First-principles data

According to PBE, K₄LiGaF₈ in C2/m has a mean Ga-site bond distance (CN = 6) of 1.933 angstrom.
According to PET-OMAD-S (machine-learned potential), AuAgHg₂ in Pmm2 has a V/N of 18.7 Å³/atom.
At the PBEsol level, NiAs-type chromium monotelluride (+2.4% (112̄0) biaxial strain, out-of-plane dimension fixed) shows a mean nearest-neighbour (NN) spacing of 2.796 angstrom, a shortest bond length from Cr to its first coordination sphere of 2.796 angstrom and a distance from chromium to the furthest atom in its first coordination sphere of 3.035 angstrom.
Experiment gives GaP (F-43m) a shear modulus of 56.5 GPa and a Young's modulus of 142 GPa. At the optB88-vdW level, gallium(III) phosphide in P6₃/mmc shows a Hill shear modulus of 20.75 GPa, a Young's modulus (Voigt–Reuss–Hill average) of 53.39 GPa, a C11 of 183.9 GPa, a C12 of 78.09 GPa and a C13 of 4.86 GPa.
According to revPBE+U, EuCdSTe in R3m has a highest spin magnetic moment among all atomic sites of 6.727 μB.
At the MACE-MPA-0 (machine-learned potential) level, HgZn₆O₇ in C2/m shows a V/N of 11.3 Å³/atom.
According to HSE06@PBE, K₂H₂OS in Pm has a calculated direct gap E_g,dir of 4.715 eV.
In the lab, Co3O4 (Fd-3m) shows an ordered moment of 3.02 μB (normal spinel, for Co). At the revPBE level, cubic tricobalt tetraoxide shows a highest spin magnetic moment among all atomic sites of 2.257 μB.